Computed values

InAs (space group F-43m), cleavage on the (111) plane, cut between atomic planes 2.65 Å apart, with In outermost on one side and As on the other | r²SCAN (remark: on a k-mesh that may miss the band edges) | calculated band gap at a rigid opening of 1.4 Å 0.00 eV | calculated band gap at a rigid opening of 1.9 Å 0.00 eV | calculated band gap at a rigid opening of 2.6 Å 0.00 eV | calculated band gap at a rigid opening of 3.6 Å 0.00 eV
the Σ67 (337)[1-10] symmetric tilt grain boundary in rock-salt MgO | r²SCAN (remark: from thin grains and few k-points, so it can be tenths of an eV off; the two grains' band edges are offset, which narrows the gap) | calculated band-gap energy 3.77 eV
Ge (space group Fd-3m), periodically ordered alloy containing 1 Ga_Ge per 16 Ge lattice sites, electrically neutral R3m cell of Ge15Ga, tensile test along [111], fully relaxed apart from the imposed strain | r²SCAN (remark: on a coarse k-mesh that may miss the band edges) | E_g at the highest stress reached in r2SCAN (highest filled to lowest empty state, 0 if the impurity supplies carriers) 0.00 eV
Si (space group Fd-3m), periodically ordered alloy containing 1 N_Si per 16 Si lattice sites, electrically neutral R3m cell of Si15N, tensile test along [111], fully relaxed apart from the imposed strain | HSE06 on r2SCAN geometries (remark: the cell distorts with no load, and only one orientation of that was followed; on a coarse k-mesh that may miss the band edges) | E_g at the highest stress reached in r2SCAN (highest filled to lowest empty state, 0 if the impurity supplies carriers) 0.00 eV
SiO2 (space group P41212), α-cristobalite structure, tension along [001] under uniaxial stress | r²SCAN (remark: on a k-mesh that may miss the band edges; past the first instability in r2SCAN) | calculated band gap at 45% tensile strain 2.20 eV | calculated band gap at 47.5% tensile strain 1.76 eV | calculated band gap at 50% tensile strain 1.32 eV | calculated band gap at 51.2% tensile strain 1.12 eV
BAs (space group F-43m), pulled along [111] under a steady isostatic pressure of 8 GPa, otherwise free to deform, stress and strain zeroed after pressurization | r²SCAN (remark: on a coarse k-mesh that may miss the band edges) | bandgap at the r2SCAN peak stress 0.05 eV
HfN (space group Fm-3m), free-standing [110] NW (diameter 0.8 nm), wire stoichiometry Hf7N7, 14 atoms in the 1D unit cell | r²SCAN (remark: magnetic here, unlike the bulk, perhaps spuriously; another spin state competes) | calculated bandgap 0.07 eV [lab value: undoped HfN (Fm-3m): band gap = 0 eV (a metal, no gap)]
KTaO3 (space group Pm-3m), cleavage on the (100) plane, cubic perovskite structure, cut between atomic planes 2.00 Å apart, with K and O outermost on one side and Ta and O on the other | r²SCAN (remark: on a k-mesh that may miss the band edges) | calculated band gap at a rigid opening of 0.15 Å 2.20 eV | calculated band gap at a rigid opening of 0.3 Å 1.77 eV | calculated band gap at a rigid opening of 0.45 Å 1.36 eV | calculated band gap at a rigid opening of 0.6 Å 0.99 eV | calculated band gap at a rigid opening of 0.8 Å 0.54 eV | calculated band gap at a rigid opening of 1.05 Å 0.12 eV
InN (space group P63mc), wurtzite phase | r²SCAN (remark: on a k-mesh that may miss the band edges) | calculated bandgap 0.00 eV [lab value: InN (wurtzite, P63mc): band gap = 0.7 eV (298 K, approximate)]
Ta2N (space group P-3m1), free-standing [2-1-10] NW (diameter 0.47 nm), wire stoichiometry Ta2N2, 4 atoms in the 1D unit cell | PBEsol on rescaled r2SCAN geometries | calculated bandgap 0.03 eV [lab value: undoped Ta2N (hexagonal, P63/mmc): band gap = 0 eV (metallic, no gap)]
Ni2Al3 (space group P-3m1), free-standing 0.74 nm diameter [10-10] nanowire, 22 atoms per repeat, as Al14Ni8 | RPBE on rescaled r2SCAN geometries (remark: partly reconstructed from the ideal cut; a lower structure may have been missed) | calculated bandgap 0.08 eV
BN (space group F-43m), (111) cleavage, complementary B- and N-terminated surfaces, initial interplanar distance 1.56 Å at the cleavage plane | r²SCAN (remark: on a k-mesh that may miss the band edges) | calculated band gap at a rigid opening of 0.15 Å 4.79 eV | calculated band gap at a rigid opening of 0.3 Å 4.22 eV | calculated band gap at a rigid opening of 0.45 Å 3.57 eV | calculated band gap at a rigid opening of 0.5 Å 3.34 eV | calculated band gap at a rigid opening of 0.6 Å 2.90 eV | calculated band gap at a rigid opening of 0.8 Å 2.07 eV
GaP (space group P63mc), wurtzite structure, in tension along [0001], other stresses relaxed | r²SCAN (remark: on a k-mesh that may miss the band edges) | calculated band gap at 0% tensile strain 1.72 eV | calculated band gap at 1% tensile strain 1.71 eV | calculated band gap at 2.5% tensile strain 1.60 eV | calculated band gap at 5% tensile strain 1.44 eV | calculated band gap at 7.5% tensile strain 1.18 eV | calculated band gap at 10% tensile strain 0.83 eV
CaO (space group Fm-3m), in tension along [111], other stresses relaxed | r²SCAN (remark: on a k-mesh that may miss the band edges; past the first instability in r2SCAN) | calculated band gap at 35% tensile strain 1.31 eV | calculated band gap at 37.5% tensile strain 1.05 eV | calculated band gap at 40% tensile strain 0.81 eV | calculated band gap at 42.5% tensile strain 0.57 eV | calculated band gap at 45% tensile strain 0.35 eV | calculated band gap at 47.5% tensile strain 0.15 eV
AlP (space group F-43m), pure shear stress on the (111) plane in the [1-10] direction | r²SCAN (remark: on a k-mesh that may miss the band edges) | calculated band gap at 17.5% shear strain 0.80 eV | calculated band gap at 21% shear strain 0.55 eV | calculated band gap at 24.5% shear strain 0.29 eV | calculated band gap at 28% shear strain 0.02 eV | calculated band gap at 31.5% shear strain 0.00 eV | calculated band gap at 35% shear strain 0.00 eV
MgF2 (space group P42/mnm), rutile structure, uniaxial tensile stress along [110] | r²SCAN (remark: past the first instability in r2SCAN; on a coarse k-mesh that may miss the band edges) | bandgap at the r2SCAN peak stress 7.41 eV